Calculated properties

PBE0 predicts that Ba₂GaSe₄ (space group #14) has a calculated bandgap energy of 2.73 eV. Experiment gives it a band gap of 1.63 eV (UV/vis/NIR diffuse reflectance).
PBE0 gives Na2ZnGe2S6 (space group Cc) a calculated bandgap energy of 4.21 eV. In experiments on it, the band gap is 3.25 eV.
DFT-HSE06 predicts that tetragonal ErPO₄ (remark: 4f levels left out) has a calculated bandgap energy of 8.08 eV.
r²SCAN0 gives rhombohedral Sb2Te3 (space group R-3m) a calculated bandgap energy of 1.24 eV. Experimentally, it has a band gap of 0.28 eV.
PBE0 predicts that CsLu₇S₁₁ (space group #64) (geometry optimized at the r²SCAN+rVV10 level) has a calculated bandgap energy of 3.47 eV.
HSEsol predicts that wittichenite (BiCu₃S₃) has a calculated bandgap energy of 1.73 eV. In experiments on it, the optical gap is 1.4 eV (direct forbidden Tauc fit, optical absorption).
SCAN predicts that alpha-quartz GeO2 (space group P3121) has a calculated bandgap energy of 3.98 eV. In experiments on it, the band gap is 6.6 eV (hexagonal, quartz type).
G0W0 from HSE06 predicts that MnWO₄ (space group #13) (geometry optimized at the r²SCAN+U level) has a calculated bandgap energy of 3.98 eV.
B3LYP predicts that CsCdAuS2 (space group Cmme) (on the r2SCAN+rVV10 structure) has a calculated bandgap energy of 3.50 eV. In experiments on CsCdAuS2 (phase not stated), the band gap is 3.0 eV.
optB86b-vdW predicts that K3SmAs2S8 (space group C2/c) (remark: 4f levels left out) has a calculated bandgap energy of 1.53 eV. Experiment gives it a band gap of 2.2 eV (UV/vis/NIR spectroscopy).
r²SCAN0 gives tetrahedrite Cu₁₂Sb₄S₁₃ a calculated bandgap energy of 0.00 eV.
B3LYP gives TaCl3 (space group C2/m) (remark: it relaxed far from the starting structure) a calculated bandgap energy of 1.84 eV.
revPBE predicts that BaEr2CuO5 (space group Pnma) (remark: 4f levels left out) has a calculated bandgap energy of 0.86 eV.
an optimally tuned hybrid with spin-orbit coupling gives Bi4Ge3O12 (space group I-43d) (on the r2SCAN structure) a calculated bandgap energy of 5.13 eV. In the lab, it shows a band gap of 4.1 eV (eulytite, 298 K, approximate).
DFT-HSE06 predicts that NaLuS₂ (space group #166) has a calculated bandgap energy of 3.33 eV.
r²SCAN+rVV10 gives Pb₂Nb₂O₃(SeO₃)₄ (space group #15) a calculated bandgap energy of 2.97 eV. In the lab, Pb2Nb2O3(SeO3)4 (monoclinic) shows a band gap of 3.15 eV.
vdW-DF3-opt2 gives orthorhombic LaFeO3 (space group Pnma) a calculated bandgap energy of 0.00 eV.
PBE+D3 predicts that CsGdCdSe₃ (space group #63) has a calculated bandgap energy of 1.48 eV. In experiments on it, the band gap is 2.6 eV (single crystal, (010) face).
r²SCANh gives Nb₃Se₅Cl₇ (space group #11) a calculated bandgap energy of 2.08 eV. Measurements on it find a band gap of 1.49 eV (monoclinic, 300 K).
G0W0 from r²SCAN gives CsYHgSe₃ (space group #63) (geometry optimized at the r²SCAN+rVV10 level) a calculated bandgap energy of 2.83 eV. When it is measured, the band gap is 2.54 eV (orthorhombic, single crystal, (001) face, measured on (001) crystal face).
DFT-HSE06 gives rock-salt VN (space group #225) a calculated bandgap energy of 1.35 eV. Experiment gives VN (Fm-3m) a band gap of 0 eV (NaCl type, a metal, no gap).
r²SCAN0 predicts that CuH (space group #186) has a calculated bandgap energy of 2.38 eV.
DD-r²SCANH gives TiS₃ (space group #11) (geometry optimized at the r²SCAN+rVV10 level) a calculated bandgap energy of 1.09 eV. When TiS3 (P21/m) is measured, the band gap is 0.9 eV (77 K, photocurrent spectroscopy).
DFT-PBEsol gives In₄(P₂S₆)₃ (space group #14) a calculated bandgap energy of 1.51 eV.